r²SCAN gives O6SnSr2W in P2_1/c a density of 6.18 g/cm³, an energy above competing phases of 79 meV/atom and a cohesive energy of 5.78 eV/atom.

HSE06 gives Ag4CdFe2O8Sn in C2/m a theoretical band gap of 1.93 eV.

r²SCAN gives Sr4O2(SO4)S in P1 a volume of 17.5 Å³/atom.

r²SCAN predicts that yttrium sesquioxide (Y2O3) in P6_3/mmc has a theoretical band gap of 3.93 eV. In experiments on Y2O3 (bixbyite, Ia-3), the band gap is 5.5 eV.

r2SCAN+rVV10 predicts that F6InSiTl in Fm-3m has a volume of 16.1 Å³/atom.

r²SCAN predicts that Au4Cs4Rb in I4/m (remark: the magnetic order is undecided) has a largest atomic moment of 0.02 μB, a magnetisation of 0.01 T and a size of the spin polarisation at Fermi level of 0.00 %.

r²SCAN gives LaTh3Co8 in P-4m2 a magnetic moment of 0.71 μB/atom.

r²SCAN gives Sc3GaO4 in P21/m a magnetic moment of 0.00 μB/atom.

r²SCAN gives LiTiO2 in Fd-3m a volume of 9.0 Å³/atom.

HSE06 gives KMoNaO4 in P3m1 a magnetic moment of 0.00 μB/atom.

r²SCAN predicts that BaCV in Cm has a volume of 26.8 Å³/atom.

HSE06+D3 gives Ag2RhSe5Si in P-1 a theoretical least direct gap of 0.92 eV and a density of 6.50 g/cm³.